According to PET-OMat-S (machine-learned potential), ordered Sn0.625Si0.375 (P-43m, No. 215) has a cell volume per atom of 30 Å3/atom.
According to MACE-MPA-0+D3(BJ) (machine-learned potential), Al1 In1 O3 (R32, No. 155) has a lowest zone-center optical phonon frequency (negative if imaginary) of 150.8 cm-1.
Experimentally, Ca3 O6 W1 (P21/c) at ambient pressure has a volume of 12.91 Å³/atom (diffraction). At the PBEsol level, Ca3 O6 W1 (R-3, No. 148) (under an applied pressure of 8 GPa) shows a cell volume per atom of 13 Å3/atom.
According to PET-OMAD-S (machine-learned potential), HfTiN2 (P4/mmm) (at 2.5 GPa) has a cell volume per atom of 10 Å3/atom.
At the LDA level, Mo1 O6 S1 (P4212, No. 90) shows an effective mass of electrons of 0.89 m_0.
At the PBEsol level, Ge1 N4 Si1 Sn1 (Pm, No. 6) ((100) in-plane biaxial strain of -3.6%) shows a unit-cell parameter a of 8.242 Å, a b-axis length of 3.005 Å, a lattice parameter c of 7.846 Å, a D_calc of 5.279 g/cm3, a mean nearest-neighbour distance of 1.799 Å and a shortest Si–neighbor distance in the first coordination shell of 1.702 Å.
At the PET-OMat-S (machine-learned potential) level, ordered Zr1.5Hf1.5N4 (R-3m, No. 166) shows a cell volume per atom of 13 Å3/atom.
At the PBEsol level, rutile VO2 (P42/mnm, No. 136) ((100) in-plane biaxial strain of -1.6%) shows a total magnetic moment per atom of 0.3 μB/atom.
According to PBEsol, ordered Cd0.75Hg0.25S0.25Te0.75 (Pm, No. 6) ((100) in-plane biaxial strain of +1%) has an energy difference ΔE with respect to the unstrained lattice of 1.313 meV atom⁻¹ and a ⟨σ∥⟩ (tension positive) of 0.739 GPa.
According to r2SCAN, LaIrGe3 (I4mm) (remark: doubtful: it includes the strain energy of another functional's geometry) has a ΔEf of -0.8 eV atom⁻¹.
At the PBEsol level, As1 Cu1 F4 (Cmmm, No. 65) (under an applied pressure of 8 GPa) (remark: doubtful) shows a unit-cell parameter a of 6.653 Å.
At the PBEsol level, Fe2 Pt1 Ru1 (P4/mmm, No. 123) ((001) in-plane biaxial strain of -0.5%) shows a cell volume per atom of 13 Å3/atom.